cesium tin iodide (Cmcm)
functional: HSE06
computed smallest direct gap: 2.518 eV

titanium diselenide (R$\bar{3}$m), (0001)-plane biaxial strain: +2.4%, cell clamped out of plane
functional: HSE06+D3(BJ)
remark: doubtful
computed smallest direct gap: 0.779 eV
measured: TiSe2 (P-3c1): band gap 0.15 eV (film, 1 layer, 10 K, ARPES)

wurtzite-stannite copper zinc germanium sulfide (Pmn2$_{1}$), under uniaxial strain of +1.6% in the [010] direction
functional: HSE06
computed smallest direct gap: 1.831 eV
measured: unstrained Cu2ZnGeS4 (Pmn21): smallest direct gap 2.38 eV (300 K, electrolyte electroreflectance)

LiCoC4O4 (P-43m), at 4 GPa
functional: GLLB-SC
computed smallest direct gap: 6.454 eV

CuLiSe (P6$_{3}$/mmc)
functional: PBE0-1/3
computed smallest direct gap: 2.808 eV

H$_{6}$Si$_{2}$Zn (P2$_{1}$/c)
functional: HSE06+D3
computed smallest direct gap: 3.794 eV

CuFSSr (P4/nmm), under uniaxial strain of -3.6% in the [001] direction
functional: PBEsol+D3(BJ)
computed smallest direct gap: 1.896 eV
measured: unstrained CuFSSr (P4/nmm): band gap 3.1 eV

krypton (Im$\bar{3}$m), P = 2 GPa
functional: r2SCAN+D3(BJ)
computed smallest direct gap: 8.222 eV
measured: Kr (solid, Fm-3m) at ambient pressure: band gap 11.7 eV (from Wannier series limit, n=2 and 3 lines, optical exciton series)

stannite copper zinc silicon sulfide (I$\bar{4}$2m), +1.6% equibiaxial strain in (110)
functional: LDA
computed smallest direct gap: 1.044 eV
measured: unstrained Cu2ZnSiS4 (wurtz-stannite, Pmn21): smallest direct gap 3.39 eV (single crystal, E perpendicular to c, extrapolated to 0 K, piezoreflectance)

Al$_{6}$As$_{5}$Sb (R3)
functional: r2SCAN
computed smallest direct gap: 1.873 eV

GaIn$_{3}$SSe$_{3}$ (Cm), -2% equibiaxial strain in (100)
functional: r2SCAN+D3(BJ)
computed smallest direct gap: 1.421 eV

Mg$_{2}$MoO$_{5}$ (Cmcm)
functional: PBEsol
computed smallest direct gap: 2.103 eV

delafossite AgInO$_{2}$ (R$\bar{3}$m), +1.12% shear, axes [1$\bar{1}$00] and [11$\bar{2}$0]
functional: PBEsol
computed smallest direct gap: 0.990 eV
measured: unstrained AgInO2 (3-layer polytype, R-3m): smallest direct gap 3.0 eV (powder, diffuse reflectance)

SnGeSc4S8 (R3m), on the lattice of SnGeSc4Se8
functional: HSE06
computed smallest direct gap: 2.053 eV
hole mass (harmonic mean over directions): 1.122 m_e

chalcopyrite zinc silicon phosphide
functional: GLLB-SC
computed smallest direct gap: 2.277 eV
measured: smallest direct gap 2.96 eV (298 K)

AlNF (C2/m), on the lattice of InNF
functional: HSE06
computed smallest direct gap: 2.143 eV
hole mass (harmonic mean over directions): 0.840 m_e

Sc2CuAlO5 (P3m1)
functional: GW (G0W0 from r2SCAN)
computed smallest direct gap: 1.220 eV

Ba2LaTaO6 (R-3), +1.5% uniaxial strain along [1-100]
functional: r2SCAN
computed smallest direct gap: 4.207 eV

BrI$_{3}$Mg$_{4}$Se$_{2}$ (Cm)
functional: GW (G0W0 from r2SCAN)
computed smallest direct gap: 4.307 eV

Mg2CuGaSe4 (I-4), at 6 GPa
functional: HSE06
computed smallest direct gap: 2.613 eV
hole mass (harmonic mean over directions): 0.477 m_e

Cs3AlF6 (I4/m)
functional: evGW@r2SCAN
computed smallest direct gap: 11.12 eV

C$_{4}$H$_{5}$N$_{3}$Se$_{5}$ (P$\bar{1}$)
functional: GW (G0W0 from PBE)
computed smallest direct gap: 2.101 eV

MgPb$_{3}$S$_{2}$SeTe (I4mm), +1.6% strain along [110], no Poisson relaxation
functional: r2SCAN0
computed smallest direct gap: 2.149 eV
median energy of the optical transitions: 4.555 eV

Mg$_{2}$SSe (P$\bar{4}$m2)
functional: HSE06
computed smallest direct gap: 3.837 eV